According to PBE+U, CsGdCdSe3 in Cmcm has a max. atomic spin moment m$_s$ of 6.870 Bohr magnetons. According to WC, trigonal HgMnS$_2$ in P3m1, No. 156 (remark: not the ground state) has a max. atomic spin moment m$_s$ of 4.131 Bohr magnetons. At the DFT-LDA level, tetragonal BaEuTi$_2$O$_6$ in I$\bar{4}$2m, No. 121 shows a max. atomic spin moment m$_s$ of 6.494 Bohr magnetons. Experiment gives CrF3 (rhombohedral VF3 type, R-3c) an ordered moment of 3 μB (for Cr, neutron diffraction). According to rSCAN, CrF3 in R-3c (spins alternating (0001) planes) has a max. atomic spin moment m$_s$ of 2.802 Bohr magnetons. According to PBE+U, Rb2FeSi2O6 in C2221 has a max. atomic spin moment m$_s$ of 3.710 Bohr magnetons. According to DFT-LDA, cubic Sr$_2$TiMnO$_6$ in Fm$\bar{3}$m, No. 225 (+2.4% biaxial strain in the (001) plane) has a max. atomic spin moment m$_s$ of 2.520 Bohr magnetons, an E(ε) − E(0) of 15.06 meV atom⁻¹ and a ⟨σ$_∥$⟩ (tension positive) of 9.050 GPa. According to DFT (PBE), tetragonal PbNiSn in I4$_1$/acd, No. 142 has a max. atomic spin moment m$_s$ of 0.000 Bohr magnetons. In the lab, ScMn2SbO6 (R3) shows an ordered moment of 4.62 μB (for Mn, 4 K, neutron powder diffraction). According to r2SCAN meta-GGA, cubic ScMn$_2$SbO$_6$ in Fm$\bar{3}$m, No. 225 (remark: not the ground state) has a max. atomic spin moment m$_s$ of 4.699 Bohr magnetons. At the PBE+U level, CuV2O5 in Cmcm shows a max. atomic spin moment m$_s$ of 0.850 Bohr magnetons. At the r2SCAN meta-GGA level, KCoMnO4 in Pmmn shows a max. atomic spin moment m$_s$ of 2.940 Bohr magnetons. According to DFT (PBE), tetragonal K$_3$Re$_2$OBr$_{10}$ in I4/mmm, No. 139 (-1% uniaxial strain along [001]) has a max. atomic spin moment m$_s$ of 0.969 Bohr magnetons. According to DFT (PBE), cubic Y$_4$OsCo$_6$Sn$_6$ in Im$\bar{3}$m, No. 229 has a max. atomic spin moment m$_s$ of 0.000 Bohr magnetons. At the DFT (PBEsol) level, Ba2CaIrO6 in Fm-3m (remark: not the ground state) shows a max. atomic spin moment m$_s$ of 1.288 Bohr magnetons. At the r2SCAN meta-GGA level, NaTi6Mn2O13 in R-3 shows a max. atomic spin moment m$_s$ of 4.440 Bohr magnetons. At the DFT (PBE) level, defect chalcopyrite MnGa$_2$S$_4$ shows a max. atomic spin moment m$_s$ of 4.118 Bohr magnetons. According to r2SCAN meta-GGA, tetragonal CaRuO$_2$S in P4/mmm, No. 123 (on the lattice of SrRuO2S) (remark: doubtful) has a max. atomic spin moment m$_s$ of 0.678 Bohr magnetons. At the DFT (PBEsol) level, CoCr$_2$O$_4$ spinel shows a max. atomic spin moment m$_s$ of 2.702 Bohr magnetons. According to DFT (PBE), K2CuFeBr6 in P4/mmm (remark: doubtful) has a max. atomic spin moment m$_s$ of 3.602 Bohr magnetons. At the PBE+U level, monoclinic BaLuMn$_4$O$_7$ in Cc, No. 9 shows a max. atomic spin moment m$_s$ of 4.510 Bohr magnetons. Experimentally, LiCoF4 (P21/c) has an ordered moment of 3.62 μB (for Co, at 2 K, by neutron diffraction, on a powder). According to DFT (PBE), monoclinic LiCoF$_4$ in P2$_1$/c, No. 14 (-2% uniaxial strain along [010]) has a max. atomic spin moment m$_s$ of 3.014 Bohr magnetons, an E(ε) − E(0) of 0.872 meV atom⁻¹ and a σ$_{uniaxial}$ (tensile > 0) of -0.930 GPa. At the r2SCAN meta-GGA level, hexagonal KNiZn$_3$F$_9$ in P$\bar{6}$c2, No. 188 shows a max. atomic spin moment m$_s$ of 1.770 Bohr magnetons. According to DFT (PBEsol), rhombohedral LaYCr$_2$O$_6$ in R3, No. 146 (+2% uniaxial strain along [0001]) has a max. atomic spin moment m$_s$ of 2.421 Bohr magnetons. According to PBE+U, rhombohedral GdCo$_8$Zn$_3$ in R3m, No. 160 has a max. atomic spin moment m$_s$ of 7.040 Bohr magnetons. At the DFT-LDA level, MnSe in F-43m (spins alternating (001) planes) shows a max. atomic spin moment m$_s$ of 3.671 Bohr magnetons and an E − E$_{FM}$ (FM-initialized reference) of -349.9 meV per Mn atom.